DFT results

GGA-PBE run on TaMoN2 (space group P-6m2) finished: ρ_calc = 11.98 g/cm³, mean distance to the closest neighbouring atom = 2.211 Å, cell length a = 2.917 Å, unit cell dimension c = 5.734 Å, ⟨d⟩ from the Mo site to its 6 NNs = 2.211 Å
PET-OMat-S (machine-learned potential) run on sulfur (space group P3_121) (remark: without LO-TO splitting) finished: ω_max(Γ) = 488 cm-1 [experiment: S (Fddd): highest zone-centre phonon 477 cm⁻¹ (the highest of the modes with A_g symmetry, below 20 K, by vibrational spectroscopy)]
CHGNet 0.3.0 (machine-learned potential) run on potassium triselenide (space group Cmc2_1), ε_biax = -2% in the (010) plane (remark: doubtful: it relaxed to a cell whose proportions differ from the given one's by over 8%) finished: strain energy = 0.558 meV atom⁻¹, average in-plane normal stress (+ tensile, − compressive) = -0.124 GPa
DFT-LDA run on PbO, sheet finished: IP = 4.8 eV
GGA-PBEsol run on FeNi7 (space group Cmmm) finished: cell volume per atom = 10 Å3/atom
GFN1-xTB (tight binding) run on ordered WS0.5Se1.5 (space group P3m1), -1.5% [1-100] uniaxial strain, lateral dimensions fixed (remark: doubtful) finished: CBM effective mass = 0.57 m_e
SevenNet-l3i5+D3(BJ) (machine-learned potential) run on LaOBiS2 (space group P4/nmm) finished: ΔEf = -1.9 eV per atom
GGA-PBEsol run on MnTa2O6 (space group P42/mnm) finished: maximum site-projected spin moment = 3.963 Bohr magnetons
GGA-PBE run on ZrWTaC3 (space group P3m1), on the lattice of TiWTaC3 finished: density of states N(E) averaged over approximately EF ± 0.2 eV = 0.312 states/eV per atom
r²SCAN run on Ru2Mo2CP3 (space group P3m1), under biaxial strain of +2.25% in the (0001) plane, other dimensions fixed finished: density of states N(E) averaged over approximately EF ± 0.2 eV = 0.600 states/eV per atom, strain energy = 18.87 meV atom⁻¹, average in-plane normal stress (+ tensile, − compressive) = 9.694 GPa
GGA-PBE run on PbHfSr2O6 (space group P4/mmm) finished: lowest zone-center optical phonon frequency (negative if imaginary) = -87.24 cm-1
SevenNet-l3i5 (machine-learned potential) run on KSn4P3O12 (space group R3c) (remark: doubtful: this method may have relaxed the cell to another structure than the given one) finished: cell volume per atom = 19 Å3/atom [experiment: volume 16.74 Å³/atom (293 K, diffraction)]
MACE-MPA-0 (machine-learned potential) run on Ga3ScO6 (space group R3), +2.25% axial strain in the [11-20] direction finished: cell volume per atom = 11 Å3/atom
PBE+D3(BJ) run on zirconium tetrachloride (space group P2/c) finished: cell volume per atom = 27 Å3/atom [experiment: volume 27.82 Å³/atom (diffraction)]
PBE0 run on Ga3SbAs2 (space group P3m1) finished: calculated band gap = 0.7 eV
CHGNet 0.3.0 (machine-learned potential) run on InCa3 (space group Fm-3m), ε_biax = +0.75% in the (111) plane finished: lowest zone-center optical phonon frequency (negative if imaginary) = 66.83 cm-1
rVV10 run on GeBi2Te4 (space group R-3m), ε_biax = -3% in the (0001) plane finished: cell length a = 4.302 Å, unit cell dimension c = 43.20 Å, ρ_calc = 7.202 g/cm³, mean distance to the closest neighbouring atom = 3.059 Å, min. Te–1NN distance = 3.028 Å, maximum distance from Te to its first-shell neighbors = 3.301 Å [experiment: unstrained GeBi2Te4 (hexagonal, R-3m): density 7.54 g/cm³ (experimental density); unstrained GeBi2Te4 (trigonal, R-3m): a = 4.323 Å]
GGA-PBE run on cubic SZO (space group Pm-3m), at a pressure of 3 GPa finished: calculated Eg^dir = 3.642 eV
PBE+U run on H4MnO2BrCl (space group Cm) finished: maximum site-projected spin moment = 4.647 Bohr magnetons
MACE-MPA-0 (machine-learned potential) run on Ga3PAsSb (space group P3m1) finished: Hill-averaged shear modulus GH = 29.79 GPa, E_VRH = 76.34 GPa, C11 = 98.85 GPa, C12 = 35.27 GPa, C13 = 33.63 GPa, C33 = 122.3 GPa
GGA-PBE run on Si2CGe (space group P-4m2), -3% axial strain in the [100] direction finished: unit cell dimension c = 5.161 Å, ρ_calc = 3.851 g/cm³, mean distance to the closest neighbouring atom = 2.065 Å, min. Si–1NN distance = 1.963 Å, maximum distance from Si to its first-shell neighbors = 2.007 Å, average Poisson strain = 1.179 %
SevenNet-0 (machine-learned potential) run on Sn3VS7Te (space group R3m) finished: cell volume per atom = 24 Å3/atom
GGA-PBE run on PdSrO2 (space group P4/mmm) finished: calculated band gap = 0.0 eV
GGA-PBEsol run on ordered PbZr0.5Ti0.5O3 (space group P4/mmm) finished: lowest zone-center optical phonon frequency (negative if imaginary) = -257.0 cm-1
GGA-PBE run on BiSbO4 (space group Cmmm) finished: cell volume per atom = 15 Å3/atom [experiment: BiSbO4 (C2/c): volume 12.86 Å³/atom (293 K, diffraction)]
GW (G0W0@PBE) run on layered LiCoO2 (space group R-3m), -1.5% biaxial strain in the (11-20) plane finished: calculated Eg^dir = 2.048 eV
rigid-ion Morse (force field) run on ordered Zr0.5Ti0.5O2 (space group P2/c) finished: cell volume per atom = 13 Å3/atom
HSE run on tungsten disulfide, 2D sheet, biaxially strained in plane by +4.8% finished: IP = 5.8 eV
PET-OMat-S+D3(BJ) (machine-learned potential) run on ordered Na0.5Li2.5Sb (space group P3m1) finished: ΔEf = -0.6 eV per atom
PBE+U run on CoPb2As2O8 (space group C2/m) finished: cell volume per atom = 17 Å3/atom
WC run on CuS (space group P42/mmc) (remark: doubtful: it includes the strain energy of another functional's geometry) finished: ΔEf = -0.2 eV per atom [experiment: CuS (P63/mmc): formation enthalpy -54 kJ/mol (298 K)]
MACE-MPA-0 (machine-learned potential) run on GeSiCSn (space group R3m) (remark: doubtful: it includes the strain energy of another functional's geometry) finished: ΔEf = 0.2 eV per atom